Calculated properties

compound	symmetry	case	method	remark	enthalpy of formation [eV/atom]	expt.
Cu2C2N2SeS	P3m1, trigonal	1 + 1 superlattice	DFT (PBEsol)	-	0.22	-
Mo3MnSn2C2 (molybdenum manganese tin carbide)	P3m1, trigonal	-	PET-OMat-S (machine-learned potential)	-	-0.01	-
PbCdAsP	I212121, orthorhombic	1 + 1 superlattice	DFT-LDA	doubtful: it includes the strain energy of another functional's geometry	0.10	-
intermetallic NiAuSn4	P4/mmm, tetragonal	-	DFT-LDA	doubtful: it includes the strain energy of another functional's geometry	-0.17	-
ZrWSe4 (zirconium tungsten selenide)	Cm, monoclinic	-	r2SCAN+rVV10	doubtful: it includes the strain energy of another functional's geometry	-0.90	-
RbKAgP (rubidium potassium silver phosphide)	Ama2, orthorhombic	-	PET-OMat-S (machine-learned potential)	-	-0.33	-
Sc2GaS (scandium gallium sulfide)	P63/mmc, hexagonal	-	DFT (PBEsol)	-	-1.28	-
MnWP2 (manganese tungsten phosphide)	P63/mmc, hexagonal	-	PET-OMat-S (machine-learned potential)	-	-0.49	-
ZrNb2N (zirconium niobium nitride)	P4/nmm, tetragonal	-	DFT (r2SCAN)	-	-0.93	-
Mg5Y	Cmmm	-	DFT (r2SCAN)	-	-0.05	-
intermetallic Ga2RuIr	Fm-3m, cubic	-	optB86b-vdW	doubtful: it includes the strain energy of another functional's geometry	-0.40	-
Nb2Fe	I4/mcm	-	SevenNet-l3i5 (machine-learned potential)	-	-0.06	-
intermetallic Nb2NiRu	Pmma, orthorhombic	4 + 4 superlattice	DFT-LDA	doubtful: it includes the strain energy of another functional's geometry	-0.14	-
TaNbS4	P-6m2	1 + 1 superlattice	HSE06+D3(BJ)	-	-1.28	-
RbTlF2	Pmma	4 + 4 superlattice	r2SCAN+rVV10	-	-2.37	-
CuHg2GaSe4 (copper mercury gallium selenide)	I-42m, tetragonal	-	DFT (r2SCAN)	-	-0.40	-
Ti3Hf	P63/mmc	-	DFT-LDA	doubtful: it includes the strain energy of another functional's geometry	0.04	-
delafossite copper(I) gallium oxide	-	-	DFT (PBEsol)	-	-1.41	-
Mn2C (manganese carbide)	I4/mcm, tetragonal	-	PET-OMat-S (machine-learned potential)	-	0.06	-
intermetallic Ta5VAu2	P-4m2, tetragonal	-	DFT (r2SCAN)	-	-0.07	-
LaYZn2As2O2	P4mm	1 + 1 superlattice	DFT (PBEsol)	-	-1.89	-
Lu3InC	Pm-3m	-	MACE-MPA-0 (machine-learned potential)	-	-0.61	-
Al2Ni2Pd2TiHf	Pmn21, orthorhombic	2 + 2 superlattice	DFT (PBEsol)	-	-0.69	-
intermetallic Pt5Ru	Cmmm, orthorhombic	-	DFT (r2SCAN)	-	0.02	-
AlNiCoZrY	Pmm2, orthorhombic	2 + 2 superlattice	PET-OMat-S (machine-learned potential)	-	-0.45	-
AuGaS2 (gold gallium sulfide)	I-42d, tetragonal	-	DFT (PBEsol)	-	-0.38	-
InHSe	P-1, triclinic	-	rev-vdW-DF2	-	-0.30	-
orthorhombic potassium metaniobate	-	-	DFT (PBEsol)	-	-2.65	formation enthalpy -1336 kJ/mol (orthorhombic perovskite, powder, 298 K, oxide melt solution calorimetry with thermochemical cycle)
epsilon carbide (Fe3C)	-	-	r2SCAN-L	doubtful: it includes the strain energy of another functional's geometry	0.09	Fe3C (Pnma): formation enthalpy 25.1 kJ/mol, or 0.065 eV/atom (298 K)
TiNbC (titanium niobium carbide)	P3m1, trigonal	3 + 3 superlattice	MS-B86bl	doubtful: it includes the strain energy of another functional's geometry	-0.58	-
ZnYAsO	P4/nmm, tetragonal	-	r2SCAN+rVV10	-	-2.09	-
Al2ZnAg2Cu2Mn	P4mm, tetragonal	1 + 1 superlattice	DFT (PBEsol)	-	-0.07	-